With GGA-PBEsol, we obtain for ZnCu4S4Te (I-4, #82) an average volume per atom of 19 Å³/atom.
With HSE06, we obtain for CdGaAsS (R3m, #160) an average volume per atom of 24 Å³/atom.
With GGA-PBEsol, we obtain for KSmSe2 (R-3m) (at 0.5 GPa) an average volume per atom of 29 Å³/atom.
With r2SCAN+D3(BJ), we obtain for Sr2MgAlIn2 (Cm, #8) (uniaxial strain ∥ [010]: +2.25%) an average volume per atom of 29 Å³/atom.
Calculations on CdZn4Se4Te (Imm2, #44) (at a pressure of 2 GPa) with r2SCAN+rVV10 yield an average volume per atom of 24 Å³/atom.
Calculations on Na2PbSe2O8 (R-3m, #166) with LDA yield an average volume per atom of 13 Å³/atom.
Calculations on Cs2KCoH6 (Fm-3m, #225) with GGA-PBEsol yield an average volume per atom of 16 Å³/atom.
Calculations on YAu2Ga2 (I4/mmm, #139) with HSE06 yield an average volume per atom of 20 Å³/atom.
With PET-OMAD-S (machine-learned potential), we obtain for B3GaAlSb5 (R3m, #160) an average volume per atom of 22 Å³/atom.
In the lab, NbRh (P4/mmm) shows a volume of 15.38 Å³/atom (diffraction). Calculations on NbRh (P2/m, #10) with HISS yield an average volume per atom of 15 Å³/atom.
With MACE-MPA-0 (machine-learned potential), we obtain for CsAcSe2 (P63/mmc) an average volume per atom of 40 Å³/atom.
Calculations on MgScAu2Si2 (P-6m2, #187) with OFR2 yield an average volume per atom of 17 Å³/atom.
With BEEF-vdW, we obtain for BaMgZrSe4 (P4/nbm, #125) ((001) in-plane biaxial strain of +2.4%) an average volume per atom of 35 Å³/atom.
Calculations on HfTaB2 (Amm2, #38) with rev-vdW-DF2 yield an average volume per atom of 12 Å³/atom.
With r2SCAN+rVV10, we obtain for AgAl4 (R-3m, #166) an average volume per atom of 16 Å³/atom.
With PET-OMAD-S+D3(BJ) (machine-learned potential), we obtain for CdZn4S2Te3 (Cm, #8) an average volume per atom of 24 Å³/atom.
Calculations on Sc3HfZr2Ni6 (C2/m, #12) with HSE06 yield an average volume per atom of 16 Å³/atom.
Calculations on Pt6CuSb (Fm-3m) with HSE06 yield an average volume per atom of 15 Å³/atom.
With HISS, we obtain for La2TiNbGe2 (P-4m2, #115) ((001) in-plane biaxial strain of +2%) an average volume per atom of 24 Å³/atom.
Calculations on TiPd2 (I4/mmm, #139) (uniaxial strain ∥ [100]: +1%) with EAM (force field) yield an average volume per atom of 16 Å³/atom.
With PET-OMAD-S (machine-learned potential), we obtain for Ta4Au (Fmmm, #69) an average volume per atom of 17 Å³/atom.
Calculations on Ba5Bi2OTe (P4/mmm, #123) with GGA-PBEsol yield an average volume per atom of 38 Å³/atom.
With HSE06, we obtain for AgCuAl2Se4 (I-42m, #121) an average volume per atom of 23 Å³/atom.
With r²SCAN, we obtain for L12 CrNi3 (Pm-3m) (+2% uniaxial strain along [001]) an average volume per atom of 11 Å³/atom.